DFT-PBEsol run on VCl3, sheet finished: calculated band gap = 0.00 eV
DFT (LDA) run on lacunar spinel Mo₄AlS₈ (F4̄3m, cubic), biaxial ε∥ = -1.5%, (001) plane finished: calculated band gap = 0.00 eV
DFT-PBE run on Nb₃CN₂ (C2/m, monoclinic), ε_biax = -2.25% in the (001) plane, all other strains zero finished: calculated band gap = 0.00 eV
DFT (LDA) run on orthorhombic magnesium silicon nitride (Pna2₁, orthorhombic) finished: calculated band gap = 3.95 eV; vs measured: band gap 5.6 eV (wurtzite-type superstructure, orthorhombic, powder, X-ray absorption and emission spectroscopy)
DFT-PBEsol run on Ti3CrMo2N6 (P-6) finished: calculated band gap = 0.00 eV
PBE+D3(BJ) run on MoWS₂Se₂ (P3m1, trigonal) finished: calculated band gap = 0.63 eV; vs measured: MoWS2Se2 (alloy, P63/mmc): optical gap 1.74 eV (nanostructure, UV-Vis absorbance)
AM05 run on cubic zirconium nitride finished: calculated band gap = 0.00 eV; vs measured: band gap 0 eV (a metal, no gap)
LAK run on Sn₃S₄Se₂ (P3m1, trigonal), biaxial ε∥ = +1.2%, (0001) plane finished: calculated band gap = 1.37 eV
DFT-PBE run on CdInS₂Cl (P2/m, monoclinic) finished: calculated band gap = 0.79 eV
DFT-PBE run on FeNi (Pm-3m), on the lattice of FePd finished: calculated band gap = 0.00 eV
DFT-PBE run on magnesium silicon arsenide (Pna2₁, orthorhombic), constrained to the MgSiP₂ lattice finished: calculated band gap = 1.47 eV; vs measured: unstrained MgSiAs2 (I-42d): band gap 1.83 eV
DFT (LDA) run on Mg₂Cd₃Zn₃O₈ (P3m1, trigonal) finished: calculated band gap = 0.32 eV
DFT-PBE run on 19H-silicon carbide (P3m1, trigonal), biaxial ε∥ = +1%, (101̄0) plane finished: calculated band gap = 1.82 eV; vs measured: unstrained SiC (hexagonal, P63mc): band gap 3.26 eV
DFT-PBEsol run on orthorhombic CsPbBr3 (Pnma), +2% uniaxial strain along [100], other dimensions held finished: calculated band gap = 2.78 eV
DFT-r2SCAN run on TaGaP (P6̄2m, hexagonal), +1.5% strain along [0001], no Poisson relaxation finished: calculated band gap = 0.00 eV
B3PW91 run on aluminum nitride, under uniaxial strain of +3% in the [112̄0] direction finished: calculated band gap = 5.81 eV; vs measured: unstrained AlN (adamantine, P63mc): band gap 6.2 eV (300 K)